Simulation summary

DD-r2SCANH gives triclinic F6 Ge1 H1 Tl1 in P1 a calculated band gap of 8.90 eV.
DFT-HSE06 predicts that CsCdClBr2 in P21/m has a calculated band gap of 4.35 eV.
HSE12s predicts that TaZr2SiC4 in P3m1 (at 4.5 GPa) has a calculated band gap of 0.00 eV.
DD-RSH-CAM predicts that monoclinic Bi4 S1 Se1 Te4 in P2/m has a calculated band gap of 0.59 eV.
HISS gives V2CuSi in P4/mmm (on the lattice of V2CuAl) a calculated band gap of 0.00 eV.
HSE06+D3(BJ) gives B2S2O9 in C2 a calculated band gap of 9.26 eV.
DFT-HSE06 gives tetragonal Hf2 N3 Ti2 in I4/mmm a calculated band gap of 0.00 eV.
r2SCANh+SOC predicts that trigonal As1 In4 P2 Sb1 in P3m1 has a calculated band gap of 0.34 eV.
sX-LDA predicts that trigonal B3 P2 Sb1 in P3m1 (biaxially strained by -0.75% in the (0001) plane) has a calculated band gap of 0.41 eV.
DFT-PBEsol predicts that trigonal As1 Ga2 N1 in P3m1 (biaxially strained by +1.5% in the (11-20) plane) has a calculated band gap of 0.00 eV.
DFT-HSE06 gives orthorhombic Ga1 Mo1 Ni1 in Imma a calculated band gap of 0.00 eV.
r2SCAN+rVV10 predicts that cubic Cu1 Mg1 Ru1 Sn1 in F-43m has a calculated band gap of 0.00 eV.
DFT-r2SCAN predicts that Mg2SnGeSe6 in R3 has a calculated band gap of 0.34 eV.
DFT-r2SCAN predicts that cubic Al3 Co5 in Im-3m has a calculated band gap of 0.00 eV.
HSE03+SOC predicts that tetragonal Ag1 Cu3 Y2 in P4mm has a calculated band gap of 0.00 eV.
DFT-r2SCAN gives tetragonal Ag1 Au1 Cu2 in P4/mmm a calculated band gap of 0.00 eV.
HSE03 predicts that tetragonal Mo1 Pt4 in I4/m has a calculated band gap of 0.00 eV.
DFT-HSE06 gives B2 RuAl in Pm-3m (uniaxial ε_[111] = -4.5%, ε_⊥ = 0) a calculated band gap of 0.00 eV. In the lab, unstrained RuAl (Pm-3m) shows a band gap of 0 eV (metallic, no gap).
TM gives trigonal Co2 Ge2 Zn1 in P-3m1 a calculated band gap of 0.00 eV.
HSE06+D3(BJ) predicts that 2H-NbSe2 in P63/mmc (under +1.5% shear between [1-100] and [0001]) has a calculated band gap of 0.00 eV. Experimentally, unstrained NbSe2 (P63/mmc) has a band gap of 0 eV (a metal, no gap).
GW (G0W0@HSE06) predicts that orthorhombic Al1 As3 Ga3 Sb1 in Pmm2 has a calculated band gap of 1.40 eV.
SCAN predicts that orthorhombic Pb1 Si5 Sn2 in Cmm2 (fixed Sn2GeSi5 cell) has a calculated band gap of 0.00 eV.
evGW0@r2SCAN predicts that monoclinic B2 Ba2 Cd1 O6 in C2/m has a calculated band gap of 5.66 eV.
DFT-HSE06 gives CrNi2 in Immm (on the lattice of MoNi2) a calculated band gap of 0.00 eV.